First-principles data

- melilite-type Be₂Nd₂SiO₇: HSE06 calculated band gap 5.1 eV
- Zr₂ZnC [Cmcm]: PET-OMAD-S (machine-learned potential) (remark: without LO-TO splitting) highest Γ-point phonon frequency 555 cm⁻¹
- Ac₂Cd₂AsPO₂ [Imma]: r2SCAN electron effective mass m* 0.23 m₀
- Sc₆Te₃S₂ [C2]: PET-OMat-S (machine-learned potential) (remark: doubtful: the cell and its end members may not have kept one structure) excess enthalpy over a mechanical mixture of C2/m Sc₆S₅ and C2/m Sc₆Te₅ 31.03 meV per atom
- cubic Hf3N4 [I-43d], Co substituting for Hf, 1 in 12: HSE06 (remark: doubtful: a missing or small moment may come from starting with too little spin, or none) calculated widest DOS gap near the Fermi level E_F 1.308 eV, calculated energy gap between occupied and unoccupied states 0.000 eV, total spin moment m_s of the cell 0.000 μ_B, maximum spin magnetic moment on a single atom 0.002 μ_B; vs experimental value: undoped Hf3N4 (I-43d): band gap 2.05 eV (soft X-ray absorption and emission spectroscopy)
- EuSnF₇ [P2₁]: PBEsol heat of formation -3.0 eV atom⁻¹
- SrZrPdTe₃ [P2₁/m]: r2SCAN unit-cell parameter a 8.156 Å, b 4.179 Å, unit cell dimension c 10.47 Å, mass density 6.532 g cm⁻³, mean nearest-neighbour (NN) spacing 2.865 Å, β (conventional cell) 107.8 deg
- Pb₆S₅Te [P2/m], (110) facet, film 11.0 angstroms in thickness: r2SCAN ionization potential (IP) 5.0 eV
- ZrSi₂ [C2/c], Ni incorporated on the Si sublattice (next to 2 Si and 6 Zr), site fraction 1/20: r2SCAN substitution energy 0.3 eV
- YAu₂GaAl [P4/nmm], neutral vacancy on the Ga sublattice, calculated in a cell of 30 atoms: AM05 near-Fermi-level density of states (DOS, window half-width ≈ 0.4 eV) 0.466 states/eV per atom
- Ba₄Pb₂Bi₅ [P2/m]: r2SCAN mass density 7.735 g cm⁻³, mean nearest-neighbour (NN) spacing 3.307 Å, unit-cell parameter a 8.387 Å, b 5.138 Å, unit cell dimension c 10.03 Å, β (conventional cell) 94.27 deg
- InSnBr₃ [R3c], (11-20) facet, film 11.9 angstroms in thickness: HSE06 (remark: doubtful: the cells may differ in a second way, such as a distortion that only some of them made, so their differences needn't come from the stated change) calculated E_g^dir 2.971 eV
- La₂YLuO₆ [P2₁/c], neutral vacancy on the O sublattice (site 3 of 3), 40-atom host supercell, chemical potentials taken from the elemental phases: SevenNet-l3i5 (machine-learned potential) E_form 7.2 eV
- TaNb₂Mo₃ [P4/mmm], (110) facet, film 9.0 angstroms in thickness: r2SCAN+SOC (remark: doubtful: it includes the strain energy of another functional's geometry) γ_surf 2.8 J m⁻²
- NaLiH2S2 [C2], I substituting for S, 1 in 8: SOGGA (remark: doubtful) total spin moment m_s of the cell 0.333 μ_B
- double perovskite Ba₂YOsO₆: PBEsol (remark: not the ground state) near-Fermi-level density of states (DOS, window half-width ≈ 0.4 eV) 0.292 states/eV per atom, degree of spin polarisation around E_F 30.09 %
- Zr5CoSb3 [P63/mcm]: r2SCAN+rVV10 near-Fermi-level density of states (DOS, window half-width ≈ 0.4 eV) 0.651 states/eV per atom
- In4PAsSb2 [P3m1], (11-20) surface, 11.0 Å film: HISS+SOC ionization potential (IP) 5.2 eV
- Ba₂SnBi₂ [Immm], (001) facet, film 15.3 angstroms in thickness: mBEEF (remark: doubtful: it includes the strain energy of another functional's geometry) γ_surf 0.6 J m⁻²
- LaYAgZn [F-43m]: HSEsol calculated band gap 0.0 eV
- ZrPtGe [Pnma]: r2SCAN mass density 11.60 g cm⁻³, mean nearest-neighbour (NN) spacing 2.617 Å, unit-cell parameter a 6.694 Å, b 3.988 Å, unit cell dimension c 7.698 Å, mean interatomic distance between platinum and its 4 nearest neighbouring atoms 2.567 Å; vs experimental value: a = 6.658, b = 3.975, c = 7.665 Å (295 K, diffraction, on the paper's own axes)
- Mo₂GaC MAX phase: HSE06 near-Fermi-level density of states (DOS, window half-width ≈ 0.4 eV) 0.435 states/eV per atom
- YScAl₂N₄ [R3m], (11-20) facet, film 7.8 angstroms in thickness: r2SCAN ionization potential (IP) 3.6 eV
- KHBr2 [P63/mmc], neutral Br vacancy, 32-atom cell: HSE06 (remark: doubtful: two programs disagree under PBEsol) maximum spin magnetic moment on a single atom 0.654 μ_B